Calculated properties

Co2Ni3Ag in P4/mmm by r2SCAN meta-GGA => theoretical band gap Eg 0.0 eV
Ti4GeC2S in P-6m2 by DFT-LDA => theoretical band gap Eg 0.0 eV
Sc2SiO5 (scandium monosilicate) in I41/amd by HSE06 hybrid DFT => theoretical band gap Eg 4.5 eV
Pd2Tl3 in P-3m1 by HSE12s => theoretical band gap Eg 0.0 eV
Cu2SnTe3 in Imm2, external pressure of 4.5 GPa by HSE06 hybrid DFT (remark: doubtful) => theoretical band gap Eg 0.3 eV
MgZnGe2As4 in I-4 by evGW0@r²SCAN => theoretical band gap Eg 1.4 eV
HfTiAl2 in P4/mmm, under +4.5% shear between [001] and [110] by WC+SOC => theoretical band gap Eg 0.0 eV
Bi2AlO4F in C2/m by DFT-LDA => theoretical band gap Eg 2.8 eV
SnPbF2Br2 in Pm by rVV10 => theoretical band gap Eg 2.2 eV
β-Sn in I41/amd, -2% biaxial strain in the (110) plane by HSE06 hybrid DFT => theoretical band gap Eg 0.0 eV [experiment: unstrained Sn (I41/amd): band gap 0 eV (a metal, no gap)]
NaIn3P2Te2 in P-4m2, lattice fixed to that of NaIn3P2Se2 by DFT (PBEsol) => theoretical band gap Eg 0.7 eV
TiNb2Al2 in P4/mbm by HSE06 hybrid DFT => theoretical band gap Eg 0.0 eV
Sc4GaAl3N8 in R3m, lattice fixed to that of Sc4InAl3N8 by DD-r²SCANH => theoretical band gap Eg 1.4 eV
Ge2Te5 in C2/m by evGW0@r²SCAN => theoretical band gap Eg 0.3 eV
HfPtS2Se2 in Cm by rev-vdW-DF2 (remark: doubtful: the cells may differ in a second way, such as a distortion that only some of them made, so their differences needn't come from the stated change) => theoretical band gap Eg 0.5 eV
chalcopyrite-type zinc silicon diphosphide, (100) biaxial strain, ε = +1% by HSE06 hybrid DFT => theoretical band gap Eg 2.1 eV [experiment: unstrained ZnSiP2 (chalcopyrite, I-42d): band gap 2.1 eV]
BaCaLi2P2 in P-3m1 by M05 => theoretical band gap Eg 2.2 eV
LiScAuAl in F-43m, on the lattice of LiScAuGa by r²SCANh => theoretical band gap Eg 0.9 eV
CdGaSbS in R3m, -2.4% biaxial (11-20) strain at constant perpendicular cell length by HSE03 => theoretical band gap Eg 0.8 eV
PbTiO3 (lead titanium oxide) in Imma, lattice fixed to that of PbHfO3 by DD-r²SCANH => theoretical band gap Eg 3.1 eV
Cd7S2Se3Te2 in R3m by DFT-LDA => theoretical band gap Eg 0.0 eV
Cd4SnSe5 in I4/mmm, +2% strain applied along the [110] axis by DFT (PBEsol) => theoretical band gap Eg 0.0 eV
hexagonal osmium diboride by r²SCAN+SOC => theoretical band gap Eg 0.0 eV [experiment: OsB2 (orthorhombic, Pmmn): band gap 0 eV (metallic, no gap)]
MoIr2Al in P4/mmm, lattice fixed to that of MoNi2Al by PBEsol+DMFT => theoretical band gap Eg 0.0 eV